Compound & Symmetry & System & measured & Method & Remark & Result \\
\hline
Cu$_2$PbSTeSe & P2$_1$, #4 & - & - & PBEsol & - & lowest optical phonon at the zone centre (negative if imaginary) 17.68 cm⁻¹ \\
KBaSeI & P4/mmm, #123 & - & - & PBEsol & - & elastic constant C33 51.94 GPa; elastic constant C44 7.27 GPa; Poisson's ratio (Hill average) 0.273; longitudinal speed of sound in a polycrystal 3.245 km/s; transverse speed of sound in a polycrystal 1.813 km/s; elastic Debye temperature 178.8 K \\
LaAuPdGe$_2$ & I$\bar{4}$m2, #119 & - & - & MACE-MPA-0 (machine-learned potential) & - & bulk modulus 90 GPa \\
IrN2 & P21/c & +2.4% uniaxial strain along [010] & - & PBEsol & - & energy relative to the unstrained cell 12.86 meV/atom; uniaxial stress, positive in tension 18.41 GPa \\
CaInLaGa & F$\bar{4}$3m, #216 & - & - & vdW-DF-C09 & - & volume 27.2 Å³ per atom \\
Sc$_3$InGaN$_5$ & R3m, #160 & - & - & PBEsol & - & elastic constant C13 102.8 GPa; elastic constant C33 398.7 GPa; elastic constant C44 91.81 GPa; Poisson's ratio (Hill average) 0.273; longitudinal speed of sound in a polycrystal 7.806 km/s; transverse speed of sound in a polycrystal 4.360 km/s \\
Ba$_3$SiO & Imma, #74 & - & Ba3SiO (orthorhombic inverse perovskite, Pnma): band gap = 0.62 eV (ceramic, 300 K, diffuse reflectance) & HSE06 & - & theoretical band gap 0.35 eV \\
ordered Mg$_{0.5}$Zn$_{0.5}$Se & P$\bar{4}$m2, #115 & - & - & r2SCAN & - & theoretical band gap 2.44 eV \\
Na$_2$CdSnTe$_4$ & I$\bar{4}$, #82 & - & - & TASK & doubtful & mean electron mass 1.63 electron masses \\
Hf$_3$S$_3$Se$_2$Te & R3, #146 & - & - & optB88-vdW & - & lowest optical phonon at the zone centre (negative if imaginary) 60.31 cm⁻¹ \\
ZrAl2Ga & I4/mmm & - & - & MS1 & - & energy of formation -0.54 eV per atom \\
Ga2B4As3Sb3 & P3m1 & -1% biaxial strain in the (0001) plane & - & PET-OMat-S (machine-learned potential) & without LO-TO splitting & top optical phonon 640 cm⁻¹ \\
MgSc$_2$SnN$_4$ & I$\bar{4}$2m, #121 & - & - & r2SCAN & - & energy of formation -1.15 eV per atom \\
ordered ZrS$_{0.5}$Se$_{1.5}$ & P$\bar{1}$, #2 & - & - & r2SCAN & doubtful & mean electron mass 0.47 electron masses \\
Al$_3$Co$_2$ & P$\bar{3}$m1, #164 & - & - & PET-OMat-S (machine-learned potential) & - & energy of formation -0.45 eV per atom \\
Nb2AlN & P63/mmc & - & - & PET-OMat-S (machine-learned potential) & - & volume 14.3 Å³ per atom \\
FrCsAgTlCl$_6$ & F$\bar{4}$3m, #216 & - & - & PBEsol & - & lowest optical phonon at the zone centre (negative if imaginary) 38.67 cm⁻¹ \\
ordered Ge$_{0.5}$Si$_{0.5}$O$_2$ & C222$_1$, #20 & - & - & PET-OMAD-S (machine-learned potential) & - & shear modulus (Hill average) 28.64 GPa; Young's modulus (Hill average) 53.87 GPa; highest zone-centre vibration of the computed cell 1081 cm⁻¹; Poisson's ratio (Hill average) -0.060; longitudinal speed of sound in a polycrystal 4.163 km/s; transverse speed of sound in a polycrystal 3.026 km/s \\
IrPS & P2$_1$3, #198 & - & - & WC & - & theoretical band gap 1.71 eV \\
ScAl$_5$N$_6$ & P31m, #157 & - & - & PBEsol & - & bulk modulus 189 GPa \\
KMgCuSe$_2$ & P2/c, #13 & - & - & LDA & - & theoretical smallest direct gap 2.000 eV \\
ZrRh$_2$Cu & Fm$\bar{3}$m, #225 & - & - & HISS+SOC & - & density of states within about 0.2 eV of the Fermi level 0.409 states/eV per atom; mean Fermi velocity 6.441 10⁵ m/s \\
diamond-cubic Ge & - & P = 2 GPa & Ge (Fd-3m) at ambient pressure: volume = 22.63 Å³/atom (diffraction) & PET-OMAD-S (machine-learned potential) & - & volume 22.1 Å³ per atom \\
MgZrN$_2$ & R$\bar{3}$m, #166 & +2% (0001) biaxial strain & - & r2SCAN & - & lattice constant a 3.277 Å; lattice constant c 15.25 Å; density 5.042 g/cm³; mean distance to the nearest neighbour 2.261 Å; shortest distance from Mg to its first shell of neighbours 2.317 Å; longest distance from Mg to its first shell of neighbours 2.317 Å \\